compound	symmetry	case	functional	calculated smallest direct gap [eV]	experimental value
KO3Br	R3m	-3% biaxial strain in the (0001) plane, other dimensions held	HSE06@PBE	5.046	-
NbVO5	Cm	(001) in-plane biaxial strain of +3%, no out-of-plane cell relaxation	LAK	2.187	-
YInGa2O6	P-3m1	-	PBE	1.906	-
MgZn2O3	P-3m1	-	HSE06@PBE	3.751	MgZn2O3 (alloy, P63mc): band gap = 3.99 eV (film, optical transmission)
Rb2PtH6	Fm-3m	-	RPBE	4.238	-
SI	Aea2	in the SBr lattice	HSE06@PBE	2.206	-
ordered Cd0.5Zn0.5WO4	P2	-	PBE0@PBE	5.459	-
ordered Si0.5Ge0.5	Cm	-	PBEsol	0.697	-
InS	-	sheet, +4.5% uniaxial strain along a shortest lattice vector	HSE06@PBE	2.522	-
cubic barium titanium oxide	-	-	GW (G0W0@PBE)	3.114	band gap = 3.41 eV (thermal gap from high-temperature equilibrium conductivity (above 600 C), conductivity minimum vs PO2)
Sr2TlAsI2	P-6m2	(0001) in-plane biaxial strain of +1.5%	HSE06	1.181	-
Mg2CdZn3O6	Cm	-1.5% [001] uniaxial strain	r2SCAN	1.640	-